DFT results

We ran r²SCAN on TaNiOs2 in P4/mmm and found that its net magnetic moment is 0.0 μB per atom. When Sc$_{2}$V$_{3}$Ru in R$\bar{3}$m is calculated with PBEsol, the net magnetic moment is 0.0 μB per atom. As measured, MgHg2 (I4/mmm) has a volume of 21.60 Å³/atom (diffraction) and a formation enthalpy of -60.5 kJ/mol (298 K, Knudsen effusion mass spectrometry). When MgHg$_{2}$ in I4/mmm (compare: mixture) is calculated with RPBE, the volume in RPBE is 24.10 Å³ per atom and the formation energy in RPBE is 0.076 eV per atom. When ZnO (P63mc) is measured, the shear modulus is 44.2 GPa (zincite, polycrystal, 298 K, 99% dense, ultrasonic interferometry) and the Young's modulus is 124 GPa (298 K). When wurtzite ZnO in P63mc is calculated with PBE, the shear modulus is 42 GPa and the Young's modulus is 113 GPa. When NaTbO$_{2}$ in C2 (permittivity: PBEsol) is calculated with an optimally tuned hybrid with PBEsol's permittivity (remark: 4f levels left out), the calculated band gap is 6.5 eV. When Mg$_{3}$TiH$_{8}$ in Pm$\bar{3}$m is calculated with r²SCAN, the volume is 8 Å³ per atom. When lithium orthothiostannate in P4$_{2}$/nmc (ion: Li, by: vacancy, directions: 1) is calculated with a learned potential (on structures that it relaxed and DFT didn't), the migration barrier for Li by vacancies along the easiest path, by a learned potential is 0.37 eV. As measured, CuCr2O4 (tetragonally distorted normal spinel, I41/amd) has a saturation moment per atom of 0.071 μB (approximate value). When CuCr2O4 in P21/c is calculated with PBE+U, the net magnetic moment is 0.7 μB per atom.